DFT results

InSbGeTe4, Ni on the In site (Ni_{In}) in a sheet, on 1 of 4 sublattice sites by DFT (PBEsol) -> largest spin moment on one atom 0.301 μB
orthorhombic radium silver tin selenide (RaAg2SnSe4) [I222, orthorhombic] by PET-MAD-S 1.6 (machine-learned potential) -> bulk modulus 32 GPa
trigonal Mg2SiO4 (dimagnesium silicate) [P-3m1, trigonal], Pd on the Mg site (Pd_{Mg}) (site 1 of 2), on 1 of 8 sublattice sites by MACE-MPA-0 (machine-learned potential) -> substitution energy 6.12 eV
triclinic Ag-Cu-In compound AgCu3In [P-1, triclinic], neutral vacancy on the Cu sublattice (V_{Cu}) (site 3 of 4), 30-atom supercell, referenced to the pure elements by MACE-MPA-0 (machine-learned potential) -> formation energy 0.50 eV
monoclinic lithium barium aluminum sulfide (LiBa2AlS4) [P21/m, monoclinic], (001) surface plane, film thickness 15.6 Å by hybrid DFT (HSE06) -> electron affinity 1.31 eV
Pd3Ni3Sn2 [Pmmm], neutral Ni-on-Pd antisite (next to 4 Ni, 4 Pd and 4 Sn), 32-atom cell, from the pure elements by GAM (remark: doubtful: it includes the strain energy of another functional's geometry) -> formation energy 0.29 eV
RhPS [P213] by PBEsol+DMFT -> largest lasting moment of a d shell in the paramagnet 0.015 μB, largest instantaneous moment of a d shell 1.174 μB
CaIrGa3 [I4mm] by r2SCAN+SOC -> density of states within about 0.2 eV of the Fermi level 0.448 states/eV per atom
orthorhombic AgAlO2 (silver aluminium oxide) [Pna21, orthorhombic] by HSE12 -> computed widest gap near the Fermi level 2.868 eV, computed gap between filled and empty levels 2.868 eV; vs lab value: optical gap = 2.8 eV (give or take 0.1, at an unstated temperature, by diffuse reflectance, on a powder)
monoclinic potassium sodium zinc oxide (KNaZn3O4) [Cm, monoclinic], neutral vacancy on the O sublattice (V_{O}) (next to 1 Na and 3 Zn), cell size N_atoms = 27 by hybrid DFT (HSE06) -> computed widest gap near the Fermi level 2.891 eV, computed gap between filled and empty levels 2.891 eV
orthorhombic zinc molybdenum nitride (Zn3MoN4) [Pmn21, orthorhombic], W on the Mo site (W_{Mo}), on 1 of 4 sublattice sites by DFT (PBEsol) -> computed widest gap near the Fermi level 2.179 eV, computed gap between filled and empty levels 2.179 eV
tetragonal calcium platinum silicide (CaPt4Si2) [P42/mnm, tetragonal], Na on the Ca site (Na_{Ca}), on 1 of 4 sublattice sites by DFT (r2SCAN) -> substitution energy 1.60 eV
Sb3AsSe6 [P21/m], Bi substituting for As, 1 in 4 by rVV10 -> computed widest gap near the Fermi level 0.224 eV, computed gap between filled and empty levels 0.224 eV
trigonal platinum arsenide (PtAs) [P-3m1, trigonal], neutral vacancy on the Pt sublattice (V_{Pt}), cell size N_atoms = 36 by DFT (PBEsol) -> density of states within about 0.4 eV of the Fermi level 0.417 states/eV per atom
monoclinic Sr-Au-Sn compound SrAu3Sn2 (110) [C2/m, monoclinic], film thickness 9.2 Å by HISS -> work function 3.66 eV
rhombohedral InGaZnO4 (indium gallium zinc oxide) [R3m, rhombohedral], Si on the O site (Si_{O}) (next to 3 Ga), on 1 of 28 sublattice sites by r2SCAN+rVV10 -> computed widest gap near the Fermi level 0.920 eV, computed gap between filled and empty levels 0.771 eV; vs lab value: undoped InGaZnO4 (R-3m): band gap = 3.5 eV (single crystal)
Ta3Nb3AsP5 [Cm] by DFT (r2SCAN) -> lattice constant a 11.96 Å, lattice constant b 3.351 Å, lattice constant c 10.05 Å
rhombohedral Al4InP3Sb2 [R3m, rhombohedral] by r2SCAN+SOC (remark: doubtful: it includes the strain energy of another functional's geometry) -> formation energy -0.43 eV per atom
tetragonal yttrium gallium antimonide (YGa2Sb) [P4/mmm, tetragonal], neutral H interstitial (H_{i}), cell size N_atoms = 32 by DFT (r2SCAN) -> density of states within about 0.4 eV of the Fermi level 0.339 states/eV per atom
Ba3ZrTi2O9 [Amm2], S substituting for O (next to 1 Ti), 1 in 18 by DFT-LDA (remark: doubtful: it includes the strain energy of another functional's geometry) -> substitution energy 3.95 eV
Nb5Ru3 [P4/mmm], (110) surface, 4.5 Å film by WC (remark: doubtful: it includes the strain energy of another functional's geometry) -> surface energy 2.45 J/m²
tetragonal strontium titanium oxide (Sr2Ti2O5) [P4/mmm, tetragonal], neutral Sr self-interstitial (Sr_{i}), cell size N_atoms = 36 by DFT (r2SCAN) -> density of states within about 0.4 eV of the Fermi level 0.349 states/eV per atom
triclinic Ga3Cu3S4O2 [P-1, triclinic] by DFT (r2SCAN) (remark: doubtful: it includes the strain energy of another functional's geometry) -> formation energy -0.76 eV per atom
trigonal cesium yttrium cadmium bromide (CsYCdBr6) [P312, trigonal], (11-20) surface plane, film thickness 3.6 Å by SOGGA -> ionization energy 6.38 eV